Simulation summary

Task: estimate the HISS result for Cd5Zn3Se8 (Cm).
Answer: calculated max. energy gap near E$_{F}$ 2.078 eV and calculated highest occupied to lowest unoccupied eigenvalue gap 2.078 eV

Task: estimate the HSE06 result for C substituting for N (next to 1 Mg and 3 Sc) in MgSc6SnN8 (P-42m) (1 in 16).
Answer: calculated max. energy gap near E$_{F}$ 1.516 eV, calculated highest occupied to lowest unoccupied eigenvalue gap 1.516 eV, total spin magnetic moment of the cell 1 μ_B and largest on-site spin moment 0.356 μ_B

Task: estimate the HSE06 result for Ni-site Ga in hexagonal perovskite barium nickelate (sublattice concentration 1/6) (remark: doubtful: a missing or small moment may come from starting with too little spin, or none).
Answer: calculated max. energy gap near E$_{F}$ 3.163 eV

Q: What does PBEsol give for Mg-site Cd in spinel magnesium orthosilicate (sublattice concentration 1/16)?
A: The calculated max. energy gap near E$_{F}$ is 4.120 eV and the calculated highest occupied to lowest unoccupied eigenvalue gap is 4.120 eV.
Experimentally, undoped Mg2SiO4 (forsterite, Pnma) has a band gap of 8.7 eV (300 K, normal-incidence specular reflectance).

Task: estimate the HSE06 result for InCd$_{3}$ScO$_{6}$ (R3m).
Answer: calculated max. energy gap near E$_{F}$ 1.741 eV and calculated highest occupied to lowest unoccupied eigenvalue gap 1.741 eV

Task: estimate the HSE12 result for K substituting for Cs in Cs2SnF6 (Fm-3m) (12.5% K).
Answer: calculated max. energy gap near E$_{F}$ 8.700 eV and calculated highest occupied to lowest unoccupied eigenvalue gap 8.700 eV

Q: What does HSE06 give for S-site Cl in GaPSSe$_{3}$ (P1) (sublattice concentration 1/6)?
A: The calculated max. energy gap near E$_{F}$ is 1.209 eV, the calculated highest occupied to lowest unoccupied eigenvalue gap is 1.209 eV, the total spin magnetic moment of the cell is 1 μ_B and the largest on-site spin moment is 0.261 μ_B.

Task: estimate the HSE06 result for a neutral Ga-on-In antisite (site 2 of 4) in In2Ga2P3As (R3m) (48-atom cell).
Answer: calculated max. energy gap near E$_{F}$ 0.970 eV and calculated highest occupied to lowest unoccupied eigenvalue gap 0.970 eV

Task: estimate the PBEsol+D3(BJ) result for Sr-site Lu (site 3 of 3) in delta-strontium metasilicate (sublattice concentration 1/6) (remark: doubtful: the moment doesn't fit the electron count, so bands are partly filled on this k-mesh).
Answer: calculated max. energy gap near E$_{F}$ 3.779 eV and calculated highest occupied to lowest unoccupied eigenvalue gap 0.000 eV

Task: estimate the r2SCAN+D3(BJ) result for InGa5Se2S4 (Cm).
Answer: calculated max. energy gap near E$_{F}$ 1.610 eV and calculated highest occupied to lowest unoccupied eigenvalue gap 1.610 eV

Task: estimate the HISS result for SnAg$_{2}$MgS$_{4}$ (P-42m).
Answer: calculated max. energy gap near E$_{F}$ 2.233 eV and calculated highest occupied to lowest unoccupied eigenvalue gap 2.233 eV

Q: What does DD-RSH-CAM give for Cd substituting for V in MgV2O5 (Cmcm) (12.5% Cd) (remark: doubtful)?
A: The calculated max. energy gap near E$_{F}$ is 3.762 eV.

Task: estimate the r²SCAN result for a neutral Al interstitial in In5AlP2As4 (Cm) (36-atom cell).
Answer: calculated max. energy gap near E$_{F}$ 0.449 eV and calculated highest occupied to lowest unoccupied eigenvalue gap 0.000 eV

Q: What does LDA give for Bi substituting for Pb (site 2 of 7) in Pb7Se3Te4 (Cm) (1 in 21) (remark: doubtful: the cells may differ in a second way, such as a distortion that only some of them made, so their differences needn't come from the stated change)?
A: The calculated max. energy gap near E$_{F}$ is 0.262 eV.

Task: estimate the HSE06 result for a neutral Ge vacancy (site 3 of 3) in Ti4Pt4Ge3Si (R3m) (36-atom cell).
Answer: calculated max. energy gap near E$_{F}$ 0.322 eV, calculated highest occupied to lowest unoccupied eigenvalue gap 0.031 eV, total spin magnetic moment of the cell 2 μ_B and largest on-site spin moment 0.303 μ_B

Q: What does B3LYP give for a neutral Al-on-As antisite in Al4AsSb3 (P3m1) (72-atom cell)?
A: The calculated max. energy gap near E$_{F}$ is 0.403 eV, the total spin magnetic moment of the cell is 2 μ_B and the largest on-site spin moment is 0.158 μ_B.

Q: What does HSE06 give for fergusonite lanthanum niobate (C2/c) (remark: doubtful: the cell's symmetry or starting geometry may have kept it from a lower structure)?
A: The calculated max. energy gap near E$_{F}$ is 5.843 eV and the calculated highest occupied to lowest unoccupied eigenvalue gap is 5.843 eV.
When it is measured, the band gap is 4.35 eV (monoclinic fergusonite, powder, UV-vis diffuse reflectance).

Q: What does GW (G₀W₀@r2SCAN) give for O-site Br (site 3 of 3) in thortveitite-type scandium disilicate (sublattice concentration 1/21)?
A: The calculated max. energy gap near E$_{F}$ is 5.326 eV and the calculated highest occupied to lowest unoccupied eigenvalue gap is 1.567 eV.

Task: estimate the DD-PBE0 result for La-site Sr in lanthanum orthoantimonate (C2/c) (sublattice concentration 1/8).
Answer: calculated max. energy gap near E$_{F}$ 3.720 eV, calculated highest occupied to lowest unoccupied eigenvalue gap 0.671 eV, total spin magnetic moment of the cell 1 μ_B and largest on-site spin moment 0.308 μ_B

Q: What does DD-r2SCANH give for a neutral O vacancy (5-fold site) in Na4UO5 (I4/m) (40-atom cell) (remark: doubtful)?
A: The calculated max. energy gap near E$_{F}$ is 2.168 eV.

Q: What does SCAN give for 24R-silicon carbide (R3m)?
A: The calculated max. energy gap near E$_{F}$ is 2.081 eV and the calculated highest occupied to lowest unoccupied eigenvalue gap is 2.081 eV.
Experimentally, SiC (R3m) has a band gap of 2.73 eV (24-layer polytype, the lowest indirect exciton gap, at an unstated temperature).

Q: What does r2SCAN+rVV10 give for copper metasilicate (Pmma) (remark: not the ground state)?
A: The calculated max. energy gap near E$_{F}$ is 1.331 eV and the calculated highest occupied to lowest unoccupied eigenvalue gap is 1.300 eV.
In experiments on CuSiO3 (dehydrated dioptase, R-3), the band gap is 3.52 eV (powder, 300 K, UV-VIS reflectance).

Q: What does PBEsol give for Sc-site Hf (site 3 of 3) in In$_{2}$Sc$_{3}$Y$_{2}$N$_{7}$ (R3m) (sublattice concentration 1/9) (remark: doubtful: it relaxed to a cell whose proportions differ from the given one's by over 8%)?
A: The calculated max. energy gap near E$_{F}$ is 0.540 eV and the calculated highest occupied to lowest unoccupied eigenvalue gap is 0.000 eV.

Task: estimate the PBEsol result for Hg-site Sb (site 3 of 3) in Hg$_{3}$BeS$_{4}$ (P1) (sublattice concentration 1/12) (remark: doubtful: it relaxed to a cell whose proportions differ from the given one's by over 8%).
Answer: calculated max. energy gap near E$_{F}$ 0.617 eV and calculated highest occupied to lowest unoccupied eigenvalue gap 0.000 eV

Task: estimate the HSE12 result for AlIn$_{3}$PAs$_{3}$ (Pmm2).
Answer: calculated max. energy gap near E$_{F}$ 1.286 eV and calculated highest occupied to lowest unoccupied eigenvalue gap 1.286 eV

Q: What does HSE06 give for a neutral Cs vacancy (6-fold site) in Cs2AgCuO4 (Amm2) (32-atom cell)?
A: The calculated max. energy gap near E$_{F}$ is 2.273 eV, the calculated highest occupied to lowest unoccupied eigenvalue gap is 0.126 eV, the total spin magnetic moment of the cell is 1 μ_B and the largest on-site spin moment is 0.190 μ_B.

Q: What does PBE0 give for Ag substituting for Pd in KNaPdSe2 (Cmc21) (1 in 6) (remark: doubtful)?
A: The calculated max. energy gap near E$_{F}$ is 1.469 eV.

Task: estimate the DD-RSH-CAM result for GaAgGeSe$_{4}$ (I-4).
Answer: calculated max. energy gap near E$_{F}$ 2.474 eV and calculated highest occupied to lowest unoccupied eigenvalue gap 2.474 eV
As measured, Ag0.5Ga0.5Ge0.5Se2 (alloy, I-42d) has a band gap of 1.85 eV (optical absorption).

Q: What does HSEsol give for Hf-site Ag in orthorhombic-II hafnium oxide (sublattice concentration 1/8)?
A: The calculated max. energy gap near E$_{F}$ is 3.371 eV, the calculated highest occupied to lowest unoccupied eigenvalue gap is 1.500 eV, the total spin magnetic moment of the cell is 1 μ_B and the largest on-site spin moment is 0.298 μ_B.
When undoped HfO2 (phase not stated) is measured, the band gap is 5.65 eV (300 K).

Task: estimate the r2SCAN+rVV10 result for TiN$_{3}$Cl$_{3}$ (P-1).
Answer: calculated max. energy gap near E$_{F}$ 2.568 eV and calculated highest occupied to lowest unoccupied eigenvalue gap 2.568 eV

Task: estimate the DD-r2SCANH result for Mg3Cd3S2Se4 (P3m1).
Answer: calculated max. energy gap near E$_{F}$ 2.717 eV and calculated highest occupied to lowest unoccupied eigenvalue gap 2.717 eV

Task: estimate the r2SCANh result for InSb (P3m1).
Answer: calculated max. energy gap near E$_{F}$ 0.617 eV and calculated highest occupied to lowest unoccupied eigenvalue gap 0.617 eV
Experiment gives InSb (sphalerite, F-43m) a band gap of 0.17 eV (300 K, direct).